Calculated properties

Formula & Symmetry & Case & Theory & V/N [Å³/atom] & experiment \\
\hline
ZnCuPtSc & F$\bar{4}$3m & - & SCAN+rVV10 & 15 & - \\
alpha-As$_{2}$Te$_{3}$ & C2/m & - & r2SCAN+D4+SOC & 30 & volume = 28.47 Å³/atom (diffraction) \\
CsRb2KS2 & No. 115 & uniaxial strain ε = +2.4% along [100] & PBEsol+D3(BJ) & 36 & - \\
CdZnMg$_{4}$O$_{6}$ & C2/m & - & DFT (LDA) & 10 & - \\